| crystal | symmetry | case | expt. | functional | remark | result |
|---|---|---|---|---|---|---|
| Pd$_3$In | No. 221 | -1.6% uniaxial strain along [110] | - | HSE | - | calculated E$_{gap}$ 0.00 eV |
| Mg2PN3 | Cmc21 | - | a = 9.705 Å (powder X-ray diffraction, on the paper's own axes) | r²SCAN | - | unit cell dimension a 9.723 Å; b-axis length 5.653 Å; c 4.707 Å; density 3.122 g/cm³; average nearest-neighbor distance 1.780 Å; minimum first-shell distance around Mg 2.072 Å |
| Co$_2$CuAl$_2$ | No. 8 | - | - | GGA-PBEsol | - | atomic volume 11.9 Å³ per atom |
| Rb$_2$CuBi | No. 63 | - | - | r²SCAN | - | lowest ω$_{opt}$(Γ) (< 0 if imaginary) 27.41 1/cm |
| Mg$_3$BeSe$_4$ | No. 215 | - | - | HSE | doubtful: it includes the strain energy of another functional's geometry | heat of formation -1.25 eV per atom |
| Na$_2$InGaH$_4$ | No. 38 | +1.6% uniaxial strain along [001] | - | optB88-vdW | - | atomic volume 16.4 Å³ per atom |
| In2GaAlAs4 | Pmm2 | - | - | evGW0@r²SCAN | - | calculated E$_{gap}$ 1.08 eV |
| TiMoPt6 | P4/mmm | - | - | PET-OMat-S (machine-learned potential) | - | atomic volume 15.5 Å³ per atom |
| La$_2$RhSe | No. 123 | - | - | r²SCAN | - | heat of formation -1.44 eV per atom |
| BaCu2O2 | I41/amd | - | - | HSE | - | calculated E$_{gap}$ 2.67 eV |
| TiCu4ZnAl2 | P4/mmm | - | - | MACE-MPA-0 (machine-learned potential) | - | bulk modulus 123 GPa |
| PtNiGeSi | Pmm2 | at 7.5 GPa | - | GGA-PBEsol | without LO-TO splitting | highest optical phonon frequency at Γ 408 1/cm |
| Sb3ScSe2S2Te2 | Cm | - | - | rVV10 | doubtful | hole effective mass (harmonic mean over directions) 1.177 m₀ |
| Ba$_3$Sb$_2$O$_8$ | No. 166 | - | - | GGA-PBEsol | - | atomic volume 17.2 Å³ per atom |
| GaAl$_2$P$_3$ | No. 156 | -0.8% uniaxial strain along [0001] | - | PBEsol on HSE06 bands + spin-orbit coupling | doubtful | hole mobility along the stress direction at 300 K 336.4 cm²/Vs; mean hole mobility transverse to the applied stress at 300 K 93.72 cm²/Vs |
| Sr$_2$GaGe | No. 38 | - | - | r²SCAN | - | density of states within about 0.2 eV of the Fermi energy 0.352 states/eV per atom; average v$_F$ 3.729 10⁵ m/s; direction-averaged Drude plasma frequency 2.184 eV; bulk resistivity × MFP, directional mean 42.75 10⁻¹⁶ Ω m² |